Task: estimate the HSE06 result for Li₂LaScO₄ (space group No. 121).
Answer: calculated electronic band gap 6.07 eV

Q: What does r²SCAN give for AgZnTe₂ (space group No. 122)?
A: The bulk modulus B0 is 47 GPa.

Task: estimate the r2SCAN+rVV10 result for Ta₃₅AgTe₅Se₅ (space group No. 75).
Answer: enthalpy of formation -0.22 eV/atom

Task: estimate the r2SCAN+rVV10 result for a (100)-oriented surface of PaO(BO₃) (space group No. 2).
Answer: E_vac − E_VBM 7.42 eV

Q: What does r²SCAN give for RbSrRu₃RhAs₄ (space group No. 25)?
A: The volume per atom is 21.5 Å³ per atom.

Q: What does r²SCAN give for Hf₄MoC₅ (space group No. 12)?
A: The bulk modulus B0 is 265 GPa.

Q: What does r²SCAN give for a (010)-oriented surface of ZrTiSi₃Se (space group No. 63)?
A: The work function φ is 4.91 eV.

Q: What does r²SCAN give for Nb₉Ga₄C₈ (space group No. 166)?
A: The enthalpy of formation is -0.54 eV/atom.

Task: estimate the HSE06 result for NaBiO3 (space group C2/m).
Answer: calculated direct band gap 2.67 eV and calculated fundamental gap including spin–orbit effects 2.55 eV
Experimentally, NaBiO3 (R-3) has an optical gap of 2.6 eV (at an unstated temperature).

Task: estimate the r2SCAN+rVV10 result for LaB₃N₄ (space group No. 190).
Answer: mass per unit volume 5.16 g/cm³, energy above the convex hull of competing phases 99 meV per atom and cohesive energy per atom 6.71 eV/atom

Q: What does r²SCAN give for CsHf₂Rh₈Sb₂ (space group No. 123)?
A: The modulus of rigidity is 50 GPa and the Young modulus is 123 GPa.

Q: What does r²SCAN give for NiAs-type palladium antimonide?
A: The mass per unit volume is 9.19 g/cm³, the energy above the convex hull of competing phases is -33 meV per atom, the cohesive energy per atom is 3.75 eV/atom and the density of states at the Fermi energy is 0.41 per eV per atom.
Experiment gives it a density of 9.37 g/cm³ (sudburyite).

Q: What does RPBE give for a (201̄)-oriented surface of KHf₅Se₈ (space group No. 12) (slab: large)?
A: The hydrogen adsorption energy calculated with the RPBE functional is 0.03 eV, the sulfur adsorption energy calculated with the RPBE functional is -1.08 eV and the difference in energy of adsorption (H minus S) at the GGA-RPBE level is 1.11 eV.

Task: estimate the r²SCAN result for InGaO₂ (space group No. 155).
Answer: enthalpy of formation -1.52 eV/atom

Task: estimate the a learned potential, on slabs that it relaxed and DFT didn't result for BaNi₄O₈ (space group No. 166).
Answer: average surface energy of the equilibrium crystal shape from slabs relaxed with a machine-learned potential rather than DFT 0.88 J/m2, percentage area of the dominant form in the equilibrium habit, from slabs optimised with a machine-learned interatomic potential and not DFT 58 %, Wulff shape flatness (MLIP-relaxed slabs, no DFT relaxation) 1.15, elongation of the Wulff polyhedron based on surface slabs relaxed by a machine-learned force field instead of DFT 1 and sphericity Ψ of the Wulff construction from slabs optimized with a machine-learned interatomic potential and not with DFT 0.90

Q: What does HSE06 give for Ag9Cu3V4O16 (space group P1)?
A: The calculated direct band gap is 1.88 eV and the calculated fundamental gap including spin–orbit effects is 1.77 eV.